DFT results

| compound | space group | system | method | remark | result | expt. |
|---|---|---|---|---|---|---|
| tetragonal CoCuAl2 | P4/mmm | - | PET-OMat-S (machine-learned potential) | - | shear modulus (Hill average) 66.28 GPa; Young's modulus (Hill average) 171.8 GPa; elastic constant C11 192.6 GPa; elastic constant C12 115.9 GPa; elastic constant C13 120.9 GPa; elastic constant C33 164.1 GPa | - |
| L12 TaRh3 | - | - | MACE-MPA-0 (machine-learned potential) | - | shear modulus (Hill average) 151.0 GPa; Young's modulus (Hill average) 384.6 GPa; elastic constant C11 442.1 GPa; elastic constant C12 203.2 GPa; elastic constant C44 176.7 GPa; Poisson's ratio (Hill average) 0.273 | - |
| rhombohedral Zn3InScO6 | R3m | - | MACE-MPA-0 (machine-learned potential) | - | shear modulus (Hill average) 46.24 GPa; Young's modulus (Hill average) 124.0 GPa; elastic constant C11 203.8 GPa; elastic constant C12 121.3 GPa; elastic constant C13 77.46 GPa; elastic constant C33 208.0 GPa | - |
| orthorhombic Al4PAs3 | Pmm2 | - | r2SCAN | - | shear modulus (Hill average) 46.87 GPa; Young's modulus (Hill average) 117.6 GPa; Poisson's ratio (Hill average) 0.255; Vickers hardness (empirical estimate) 7.077 GPa; longitudinal speed of sound in a polycrystal 6.478 km/s | - |
| cubic ScTaFe2 | Fm-3m | - | r2SCAN | - | shear modulus (Hill average) 103.9 GPa; Young's modulus (Hill average) 264.2 GPa; elastic constant C11 387.3 GPa; elastic constant C12 95.17 GPa; elastic constant C44 82.49 GPa; Poisson's ratio (Hill average) 0.271 | - |
| orthorhombic NbMo2 | Fmmm | - | MACE-MPA-0 (machine-learned potential) | - | shear modulus (Hill average) 89.01 GPa; Young's modulus (Hill average) 241.1 GPa; Poisson's ratio (Hill average) 0.354; longitudinal speed of sound in a polycrystal 6.410 km/s; transverse speed of sound in a polycrystal 3.047 km/s; elastic Debye temperature 401.3 K | - |
| trigonal ZnSnPAs | P3m1 | - | MACE-MPA-0 (machine-learned potential) | - | shear modulus (Hill average) 21.73 GPa; Young's modulus (Hill average) 57.11 GPa; elastic constant C11 103.2 GPa; elastic constant C12 49.90 GPa; elastic constant C13 21.97 GPa; elastic constant C33 79.26 GPa | - |
| tetragonal Ga3As2Sb | I-4m2 | - | r2SCAN | - | shear modulus (Hill average) 40.79 GPa; Young's modulus (Hill average) 101.2 GPa; elastic constant C11 125.9 GPa; elastic constant C12 23.21 GPa; elastic constant C13 45.50 GPa | - |
| KC | I41/acd | - | PBEsol | - | shear modulus (Hill average) 8.62 GPa; Young's modulus (Hill average) 22.72 GPa; elastic constant C11 32.16 GPa; elastic constant C12 16.44 GPa; elastic constant C13 13.08 GPa | - |
| trigonal Ga3P2As | P3m1 | - | PET-OMAD-S (machine-learned potential) | - | shear modulus (Hill average) 42.31 GPa; Young's modulus (Hill average) 106.4 GPa; elastic constant C11 137.8 GPa; elastic constant C12 46.08 GPa; elastic constant C13 35.96 GPa; elastic constant C33 147.7 GPa | - |
| trigonal In4Se3S | P3m1 | - | PET-MAD-S 1.6+D3(BJ) (machine-learned potential) | - | shear modulus (Hill average) 15.52 GPa; Young's modulus (Hill average) 39.75 GPa; elastic constant C11 70.83 GPa; elastic constant C12 25.01 GPa; elastic constant C13 12.34 GPa; elastic constant C33 43.06 GPa | - |
| β-germanium telluride | - | - | r2SCAN | - | shear modulus (Hill average) 46.39 GPa; Young's modulus (Hill average) 107.9 GPa; elastic constant C11 162.0 GPa; elastic constant C12 -1.08 GPa; elastic constant C44 31.20 GPa | GeTe (R3m): shear modulus = 20 GPa (resonant ultrasound spectroscopy at room temperature), Young's modulus = 50.9 GPa (resonant ultrasound spectroscopy at room temperature) |
| tetragonal NaLaSn2O6 | P4/mmm | at 12 GPa | PET-OMAD-S (machine-learned potential) | - | shear modulus (Hill average) 94.53 GPa; Young's modulus (Hill average) 246.1 GPa; elastic constant C11 407.4 GPa; elastic constant C12 101.2 GPa; elastic constant C13 113.3 GPa; elastic constant C33 391.2 GPa | - |
| rhombohedral LaFe2BiO6 | R32 | - | CHGNet 0.3.0 (machine-learned potential) | - | shear modulus (Hill average) 45.20 GPa; Young's modulus (Hill average) 121.3 GPa; elastic constant C11 204.4 GPa; elastic constant C12 114.5 GPa; elastic constant C13 84.57 GPa; elastic constant C33 184.2 GPa | - |
| orthorhombic Zn2Hg2SeSTe2 | Pmm2 | - | SevenNet-0 (machine-learned potential) | - | shear modulus (Hill average) 13.14 GPa; Young's modulus (Hill average) 35.87 GPa | - |
| tetragonal Y2ScAlO6 | P4/mmm | - | MACE-MPA-0 (machine-learned potential) | - | shear modulus (Hill average) 104.8 GPa; Young's modulus (Hill average) 261.3 GPa; elastic constant C11 315.8 GPa; elastic constant C12 125.1 GPa; elastic constant C13 81.94 GPa; elastic constant C33 339.8 GPa | - |
| orthorhombic Rh2Co4CuAl7 | Amm2 | - | MACE-MPA-0 (machine-learned potential) | - | shear modulus (Hill average) 89.50 GPa; Young's modulus (Hill average) 230.9 GPa; Poisson's ratio (Hill average) 0.290; longitudinal speed of sound in a polycrystal 6.752 km/s; transverse speed of sound in a polycrystal 3.673 km/s; elastic Debye temperature 526.9 K | - |
| Al4TeSeS2 | P3m1 | - | PET-OMAD-S+D3(BJ) (machine-learned potential) | - | shear modulus (Hill average) 19.76 GPa; Young's modulus (Hill average) 50.26 GPa; elastic constant C11 86.22 GPa; elastic constant C12 27.22 GPa; elastic constant C13 14.44 GPa; elastic constant C33 56.25 GPa | - |
| tetragonal Al6P5As | P-4m2 | - | SevenNet-0 (machine-learned potential) | - | shear modulus (Hill average) 32.38 GPa; Young's modulus (Hill average) 86.14 GPa; elastic constant C11 132.8 GPa; elastic constant C12 50.77 GPa; elastic constant C13 69.56 GPa; elastic constant C33 115.5 GPa | - |
| cubic Ca3PbO | Pm-3m | in the Ba3PbO lattice | WC | doubtful | shear modulus (Hill average) 11.72 GPa; Young's modulus (Hill average) 20.80 GPa; elastic constant C11 10.82 GPa; elastic constant C12 3.08 GPa; elastic constant C44 23.54 GPa; Poisson's ratio (Hill average) -0.113 | - |
| hexagonal Cs3AgO | P63/mmc | - | PBEsol | - | shear modulus (Hill average) 3.98 GPa; Young's modulus (Hill average) 10.24 GPa; elastic constant C11 15.14 GPa; elastic constant C12 4.40 GPa; elastic constant C13 1.73 GPa | - |
| orthorhombic Cd3S2Se | Imm2 | - | revPBE+D3 | - | shear modulus (Hill average) 12.07 GPa; Young's modulus (Hill average) 33.73 GPa; Poisson's ratio (Hill average) 0.397; longitudinal speed of sound in a polycrystal 3.739 km/s; transverse speed of sound in a polycrystal 1.546 km/s | - |
| monoclinic MgZn6O7 | Cm | - | SevenNet-0 (machine-learned potential) | - | shear modulus (Hill average) 37.96 GPa; Young's modulus (Hill average) 103.5 GPa; Poisson's ratio (Hill average) 0.364; longitudinal speed of sound in a polycrystal 5.925 km/s; transverse speed of sound in a polycrystal 2.740 km/s; elastic Debye temperature 397.0 K | - |
| NaLiTa2O6 | R3 | - | MACE-MPA-0 (machine-learned potential) | - | shear modulus (Hill average) 36.39 GPa; Young's modulus (Hill average) 93.23 GPa; elastic constant C11 200.7 GPa; elastic constant C12 90.24 GPa; elastic constant C13 18.79 GPa; elastic constant C33 80.00 GPa | - |
| rhombohedral CdAl | R-3m | - | PET-MAD-S 1.6 (machine-learned potential) | - | shear modulus (Hill average) 21.41 GPa; Young's modulus (Hill average) 58.57 GPa; energy relative to the Fd-3m structure -105.0 meV/atom; Poisson's ratio (Hill average) 0.368; longitudinal speed of sound in a polycrystal 4.091 km/s; transverse speed of sound in a polycrystal 1.872 km/s | - |
| SnGe | Pmma | - | PBEsol | - | shear modulus (Hill average) 26.63 GPa; Young's modulus (Hill average) 68.11 GPa; Poisson's ratio (Hill average) 0.279; Vickers hardness (empirical estimate) 4.021 GPa; longitudinal speed of sound in a polycrystal 3.973 km/s; transverse speed of sound in a polycrystal 2.200 km/s | - |
| InMnBr3 | R3m | - | PBEsol | not the ground state | shear modulus (Hill average) 12.13 GPa; Young's modulus (Hill average) 31.79 GPa; elastic constant C11 46.67 GPa; elastic constant C12 21.16 GPa; elastic constant C13 19.18 GPa; elastic constant C33 40.59 GPa | - |
| monoclinic Ge4C | C2/m | - | PET-OMat-S (machine-learned potential) | - | shear modulus (Hill average) 54.75 GPa; Young's modulus (Hill average) 134.1 GPa | - |
| tetragonal Hg3SeTe2 | I-4m2 | in the Cd3SeTe2 lattice | PBEsol | doubtful | shear modulus (Hill average) 12.86 GPa; Young's modulus (Hill average) 35.43 GPa; elastic constant C11 71.28 GPa; elastic constant C12 31.69 GPa; elastic constant C13 43.15 GPa; elastic constant C33 57.29 GPa | - |
| monoclinic WMo3S8 | Cm | - | r2SCAN+D3(BJ)-ATM | - | shear modulus (Hill average) 38.02 GPa; Young's modulus (Hill average) 92.84 GPa; Poisson's ratio (Hill average) 0.221 | - |
| beta-tin silicon | - | - | MACE-MPA-0 (machine-learned potential) | - | shear modulus (Hill average) 45.42 GPa; Young's modulus (Hill average) 118.4 GPa; energy relative to the diamond structure 283.5 meV/atom; Poisson's ratio (Hill average) 0.303; longitudinal speed of sound in a polycrystal 7.236 km/s; transverse speed of sound in a polycrystal 3.845 km/s | Si (Fd-3m): shear modulus = 66.6 GPa (isotropic aggregate from single-crystal elastic data), Young's modulus = 163 GPa, Poisson's ratio = 0.28 (298 K), transverse speed of sound = 5420 m/s (average value); Si (cubic, Fd-3m): longitudinal speed of sound = 9 km/s |
| hexagonal ScCdGe | P63mc | - | PET-OMAD-S (machine-learned potential) | - | shear modulus (Hill average) 22.47 GPa; Young's modulus (Hill average) 61.67 GPa; elastic constant C11 111.5 GPa; elastic constant C12 95.99 GPa; elastic constant C13 51.34 GPa; elastic constant C33 111.1 GPa | - |